PBE run on M'-type YTaO₄ (010), 5.5 Å film finished: electron affinity = 2.9 eV
HSE06 run on rhombohedral Sb₂Se₃, two-dimensional structure, 1 layer finished: electron affinity = 4.7 eV; vs experiment: Sb2Se3 (Pnma): electron affinity 4.15 eV
PBEsol run on ordered Si₀.₅Ge₀.₅ (001) in No. 15, 13.9 Å film, hydrogen-capped finished: electron affinity = 3.8 eV
PBE run on Sn₃S₄Se₂, two-dimensional structure (remark: doubtful) finished: electron affinity = 5.2 eV
PBE run on ordered PbS₀.₇₅Se₀.₂₅ (10-10) in No. 166, 6.2 Å film finished: electron affinity = 4.3 eV
LDA run on BP in No. 187, two-dimensional structure, 4 layers (remark: doubtful) finished: electron affinity = 4.8 eV
PBE run on WS₂ in No. 194, two-dimensional structure, 4 layers finished: electron affinity = 3.9 eV; vs experiment: WS2 (R3m): electron affinity 3.62 eV (film, 1 layer, inverse photoemission with UPS)
optB88-vdW run on BN in No. 42, two-dimensional structure, 3 layers finished: electron affinity = 2.0 eV; vs experiment: BN (cubic, F-43m): electron affinity -0.3 eV
vdW-DF-cx run on delafossite AgInO₂ (11-20) in No. 166, 6.6 Å film finished: electron affinity = 4.6 eV
PBEsol run on SnGeSi (010) in No. 8, 8.3 Å film, hydrogen-capped finished: electron affinity = 3.4 eV
PBE0@PBE run on ordered Sn₀.₅Ge₀.₅Se in No. 26, two-dimensional structure, 2 layers (remark: doubtful) finished: electron affinity = 2.8 eV
LDA run on 3R-MoS2 in R3m, sheet, 2 layers (remark: doubtful) finished: electron affinity = 4.2 eV; vs experiment: MoS2 (P63/mmc): electron affinity 4 eV
LDA run on alpha-MgCl₂ in No. 166, two-dimensional structure, 4 layers finished: electron affinity = 2.9 eV
r2SCAN+D3(BJ) run on Bi₂O₂Te, thin (101)-oriented layer, about 8 Å thick (on the ordered crystal's own axes), with As for the outermost Bi finished: electron affinity = 4.6 eV
HSE06@PBE run on HfO₂ (100) in No. 137, 5.3 Å film finished: electron affinity = 1.6 eV; vs experiment: HfO2 (phase not stated): electron affinity 2.5 eV
PBE+D3 run on ordered ZnS₀.₅Se₀.₅ (11-20) in No. 156, 5.8 Å film finished: electron affinity = 3.4 eV
LDA run on wurtzite GaAs in P63mc, (10-10) surface, 14.0 Å film finished: electron affinity = 4.3 eV; vs experiment: GaAs (F-43m): electron affinity 4.07 eV (300 K)
PBE0@PBE run on ordered HfS₁.₅Se₀.₅ in No. 8, two-dimensional structure, 1 layer finished: electron affinity = 4.4 eV
LDA run on ordered PtSe₀.₇₅S₀.₇₅Te₀.₅, two-dimensional structure (remark: doubtful) finished: electron affinity = 4.9 eV
optB88-vdW run on GaBP₂ (11-20) in No. 156, 7.0 Å film finished: electron affinity = 4.2 eV
PBEsol run on beta-Mg2P2O7 in C2/m, (110) surface, 10.0 Å film finished: electron affinity = 2.4 eV
PBEsol run on Ca₂Ti₂MnO₈ (110) in No. 12, 15.6 Å film finished: electron affinity = 3.6 eV
PBE+D4 run on ordered Ga₀.₈Al₀.₂As (100) in No. 82, 18.0 Å film finished: electron affinity = 4.0 eV
PBE run on Nb₂O₅ (010) in No. 59, 12.9 Å film finished: electron affinity = 4.5 eV; vs experiment: Nb2O5 (phase not stated): electron affinity 4.25 eV (from conduction band minimum versus vacuum)